Au2 Cd1 S4 Sn1 (space group #2), temperature: 300
functional: Boltzmann equation in the hybrid HSE06
mean lattice thermal conductivity at 300 K by the Boltzmann equation in HSE06: 3.24 W/(m K)
lattice thermal conductivity in its worst direction at 300 K by the Boltzmann equation in HSE06: 2.01 W/(m K)
ratio of the best direction's lattice thermal conductivity to the worst's at 300 K by the Boltzmann equation in HSE06: 2.56
mean width of the phonons, as a share of their frequency, at 300 K by the Boltzmann equation in HSE06: 2.73 %
share of the lattice thermal conductivity that is tunnelling between modes at 300 K by the Boltzmann equation in HSE06: 6.04 %

Pb1 Se4 Tl2 Zr1 (space group #121)
functional: r2SCAN+rVV10
net moment: 0.00 μB per atom

Co1 Fe1 O4 V1 (space group #76)
functional: r2SCAN+U
density: 5.15 g/cm³
energy above competing phases: 6 meV/atom

O13 Sc6 Ti2 (space group #38)
functional: LDA
least principal strain coefficient in a field along the polar axis: 0.0 pC/N
largest coupling of a shear thickness vibration: 0.8 %
largest transverse coefficient e31,f of a clamped film: 0.34 C/m²
largest harvesting figure e31,f²/ε: 0.9 GPa

Be2 O4 Si1 (space group #111)
functional: r2SCAN
net moment: 0.00 μB per atom

sinoite (Si2ON2), temperature: 300
functional: Boltzmann equation in the hybrid HSE06
mean lattice thermal conductivity at 300 K by the Boltzmann equation in HSE06: 89.21 W/(m K)
lattice thermal conductivity in HSE06 at 300 K in the worst direction: 73.0 W/(m K)
ratio of the best direction's lattice thermal conductivity to the worst's at 300 K by the Boltzmann equation in HSE06: 1.36
mean width of the phonons, as a share of their frequency, at 300 K by the Boltzmann equation in HSE06: 0.36 %
share of the lattice thermal conductivity that is tunnelling between modes at 300 K by the Boltzmann equation in HSE06: 0.25 %

P2 Si1 Zn1 (space group #122), temperature: 300
functional: Boltzmann equation in PET-MAD, on a structure that the potential relaxed and DFT didn't
mean lattice thermal conductivity at 300 K by the Boltzmann equation in a learned potential: 25.82 W/(m K)
lattice thermal conductivity in its best direction at 300 K by the Boltzmann equation in a learned potential: 26.43 W/(m K)
lattice thermal conductivity in its worst direction at 300 K by the Boltzmann equation in a learned potential: 24.60 W/(m K)
ratio of the best direction's lattice thermal conductivity to the worst's at 300 K by the Boltzmann equation in a learned potential: 1.07
mean lattice thermal conductivity with one isotope of each element at 300 K by the Boltzmann equation in a learned potential: 26.82 W/(m K)
mean width of the phonons, as a share of their frequency, at 300 K by the Boltzmann equation in a learned potential: 0.65 %

B1 In3 Zr5 (space group #193)
functional: PBEsol
bulk modulus: 107 GPa

Cs5SnP3 (space group Pnma)
functional: r2SCAN
energy of formation: -0.47 eV per atom

Ge1 Se2 (space group #137)
functional: r2SCAN+rVV10
energy of formation: -0.27 eV per atom
experiment: Ge1 Se2 (P21/c): formation enthalpy -102 kJ/mol (by combustion calorimetry in fluorine)

cubic perovskite RbPaO3, temperature: 300
functional: Boltzmann equation in PET-MAD, on a structure that the potential relaxed and DFT didn't
share of the lattice thermal conductivity that is tunnelling between modes at 300 K by the Boltzmann equation in a learned potential: 8.68 %
share of the heat-carrying phonons' scattering that is by four-phonon collisions at 300 K by the Boltzmann equation in a learned potential: 22.2 %
free path beyond which half of the heat is carried at 300 K by the Boltzmann equation in a learned potential: 6.8 nm
lattice thermal conductivity along a at 300 K by the Boltzmann equation in a learned potential: 3.99 W/(m K)
lattice thermal conductivity along b at 300 K by the Boltzmann equation in a learned potential: 3.99 W/(m K)
lattice thermal conductivity along c at 300 K by the Boltzmann equation in a learned potential: 3.99 W/(m K)

K1 Nb1 Te2 (space group #11)
functional: r2SCAN+rVV10
energy of formation: -0.78 eV per atom

GaB4N5 (space group I-4m2)
functional: r2SCAN
volume: 6.8 Å³ per atom

Mg4 O30 Zr13 (space group #2), temperature: 300
functional: Boltzmann equation in the hybrid HSE06
mean lattice thermal conductivity at 300 K by the Boltzmann equation in HSE06: 1.72 W/(m K)
lattice thermal conductivity in its worst direction at 300 K by the Boltzmann equation in HSE06: 1.44 W/(m K)
ratio of the best direction's lattice thermal conductivity to the worst's at 300 K by the Boltzmann equation in HSE06: 1.39
mean width of the phonons, as a share of their frequency, at 300 K by the Boltzmann equation in HSE06: 5.77 %
share of the lattice thermal conductivity that is tunnelling between modes at 300 K by the Boltzmann equation in HSE06: 59.52 %

In1 Te1 (space group #194), (11-22) surface
functional: r2SCAN+rVV10
surface energy: 0.44 J/m²

Hf5TiN5 (space group C2/m)
functional: r2SCAN
bulk modulus: 247 GPa

N7 Zr6 (space group #148)
functional: r2SCAN, for the best-conducting or the mean polarisation
remark: above a zero of ε1 at 2.12 eV that is too damped to count
energy of the lowest plasmon for the best-conducting or the mean polarisation: 14.72 eV

Cu1 O3 Y1 (space group #62)
functional: r2SCAN+U with independent particles and r2SCAN+U's gap
spread of the onset of absorption between polarisations: 0.18 eV
electronic permittivity by independent particles: 9.27
absorption coefficient at 589 nm: 26.16 per μm
limiting solar efficiency of a film 30 nm thick: 8.4 %

Cu3SnO4 (space group C2/m)
functional: r2SCAN+U
volume: 12.6 Å³ per atom

rock-salt YN (space group Fm-3m), (100) surface
functional: r2SCAN
ionization potential: 3.32 eV

BeTaBO5 (space group P21/c)
functional: r2SCAN
density: 6.77 g/cm³
energy above competing phases: 121 meV/atom
cohesive energy: 6.84 eV/atom

Bi4 O13 Pt4 (space group #216), (111) surface
functional: r2SCAN
surface energy: 0.89 J/m²

Ge1 Sn1 Te2 Th2 (space group #129)
functional: r2SCAN
volume: 28.8 Å³ per atom

Hf1 N5 Ti3 (space group #8)
functional: r2SCAN
density: 6.59 g/cm³
energy above competing phases: 82 meV/atom
cohesive energy: 6.66 eV/atom
states at Fermi level: 0.22 per eV per atom